Simulation summary

In experiments on TiN (Fm-3m), the transverse speed of sound is 5.72 km/s (Brillouin scattering) and the Debye temperature is 636 K (rock-salt (B1)). When rock-salt TiN is calculated with PBE, the transverse speed of sound in a polycrystal is 5.878 km/s and the elastic Debye temperature is 912.0 K. When AgGaOTe (R3m) (at 2 GPa) is calculated with PBE, the density of states within about 0.2 eV of the Fermi level is 0.316 states/eV per atom. When ordered Ga0.25Al0.75P0.5As0.5 (Pm, monoclinic) is calculated with PBEsol, the hole mass (harmonic mean over directions) is 0.256 m_e. We ran RPBE on Fe3Co2Mn7 (P-4m2, tetragonal) and found that its density of states within about 0.4 eV of the Fermi level is 1.475 states/eV per atom. We ran r2SCAN on Ba3ZrTi2O9 (P4mm, tetragonal) (-0.5% uniaxial strain along [001]) and found that its volume is 13.5 Å³ per atom. We ran PBEsol on ordered W0.5Mo0.5N (P6_3/mmc, hexagonal) (+1% uniaxial strain along [1-100]) and found that its volume is 9.9 Å³ per atom. We ran LDA on CsH2PO4 (P21/m) (+1.12% shear strain between [001] and [010]) and found that its mean electron mass is 0.46 electron masses. When Hf2ZrGeO8 (Pmm2, orthorhombic) is calculated with PBE+U, the computed smallest direct gap is 1.204 eV. When ScAlN2 (I41/amd) is calculated with PBE, the density is 4.093 g/cm³, the mean distance to the nearest neighbour is 2.049 Å, the lattice constant a is 4.395 Å, the lattice constant c is 8.398 Å and the shortest distance from Al to another atom is 1.999 Å. We ran rVV10 on VAsCl (Amm2, orthorhombic) (-4.5% biaxial strain in the (100) plane, other dimensions held) and found that its computed band gap is 0.00 eV. When BiRuO3 (R3c, rhombohedral) (+1.5% biaxial strain in the (0001) plane) is calculated with MACE-MPA-0 (machine-learned potential), the energy relative to the unstrained cell is 3.875 meV/atom and the mean in-plane stress, positive in tension is 3.224 GPa. When PbSi5Ge4C2 (Cm) (+1.5% biaxial strain in the (001) plane, other dimensions held) is calculated with PET-OMat-S (machine-learned potential), the energy relative to the unstrained cell is 5.001 meV/atom and the mean in-plane stress, positive in tension is 2.731 GPa. As measured, GaAs (F-43m) has a volume of 22.59 Å³/atom (diffraction). We ran LDA on wurtzite GaAs (P6_3mc, hexagonal) and found that its volume is 22.5 Å³ per atom. When ScHf3Al12 (P4mm) (-3% uniaxial strain along [001]) is calculated with PBE, the computed band gap is 0.00 eV. We ran LDA on ZnFeO2 (P4/mmm, tetragonal) and found that its density of states at the Fermi level is 0.630 states/eV per atom, its mean Fermi velocity is 2.084 10⁵ m/s, its spin polarisation near the Fermi level is -91.99 % and its largest spin moment on one atom is 3.606 μB. We ran PBEsol on Au3CuSn4 (P2/m) and found that its density of states within about 0.2 eV of the Fermi level is 0.332 states/eV per atom. When α-W2C (P-3m1) (+1.6% biaxial strain in the (0001) plane, other dimensions held) is calculated with PBEsol (remark: without LO-TO splitting), the top optical phonon is 623 cm⁻¹. When LuNbO4 (P2_1, monoclinic) is calculated with r2SCAN (remark: doubtful: it includes the strain energy of another functional's geometry), the energy of formation is -3.30 eV per atom. When RuNbO4 (Cmmm, orthorhombic) (+2% biaxial strain in the (001) plane, other dimensions held) is calculated with PBE, the density of states within about 0.2 eV of the Fermi level is 0.711 states/eV per atom, the spin polarisation near the Fermi level is -43.08 %, the largest spin moment on one atom is 0.610 μB, the energy relative to the unstrained cell is 11.32 meV/atom and the mean in-plane stress, positive in tension is 7.588 GPa. When YLaTa2O8 (C2, monoclinic) is calculated with MACE-MPA-0 (machine-learned potential), the volume is 13.3 Å³ per atom. We ran PBE on a freestanding sheet of LiAlI4 and found that its energy of formation is -0.94 eV per atom. When ordered In0.375Ga0.625N (P3m1, trigonal) is calculated with PET-OMAD-S+D3(BJ) (machine-learned potential), the lowest optical phonon at the zone centre (negative if imaginary) is 39.56 cm⁻¹. When Ir (Fm-3m) is measured, the C44 is 256 GPa (single crystal, 300 K), the Poisson's ratio is 0.26 (fcc, 293 K), the longitudinal speed of sound is 5380 m/s (fcc, 293 K), the transverse speed of sound is 3042 m/s (polycrystal, 293 K) and the Debye temperature is 414 K (from elastic constants). When fcc Ir is calculated with LDA, the elastic constant C44 is 296.6 GPa, the Poisson's ratio (Hill average) is 0.242, the longitudinal speed of sound in a polycrystal is 5.662 km/s, the transverse speed of sound in a polycrystal is 3.303 km/s and the elastic Debye temperature is 455.2 K. We ran PBE on Ga2AlPAs2 (P3m1, trigonal) (+1% biaxial strain in the (0001) plane) (remark: without LO-TO splitting) and found that its top optical phonon is 412 cm⁻¹. We ran PBEsol on ordered Sn0.5Si0.5O2 (P2, monoclinic) (+0.8% biaxial strain in the (010) plane) and found that its hole mass (harmonic mean over directions) is 5.151 m_e, its energy relative to the unstrained cell is 0.496 meV/atom and its mean in-plane stress, positive in tension is 0.708 GPa. We ran LDA on ordered Ta0.5Nb0.5N (Pmm2, orthorhombic) and found that its energy of formation is -1.84 eV per atom. When rhombohedral Cr2Se3 (-1.2% biaxial strain in the (0001) plane) is calculated with r2SCAN, the net moment is 1.20 μB per atom. When a freestanding sheet of PbS is calculated with HSE06, the computed band gap is 2.18 eV. We ran MACE-MPA-0 (machine-learned potential) on β-GaN (+1.5% uniaxial strain along [001]) and found that its energy relative to the unstrained cell is 1.186 meV/atom and its uniaxial stress, positive in tension is 2.242 GPa. We ran PBE+D3(BJ) on Ga2YB3N6 (P3m1, trigonal) and found that its volume is 10.8 Å³ per atom. We ran WC on BaCuTeF (P4/nmm) (remark: without LO-TO splitting) and found that its top optical phonon is 259 cm⁻¹. We ran r2SCAN on cubic perovskite TlMnF3 (remark: doubtful) and found that its hole mass (harmonic mean over directions) is 3.763 m_e.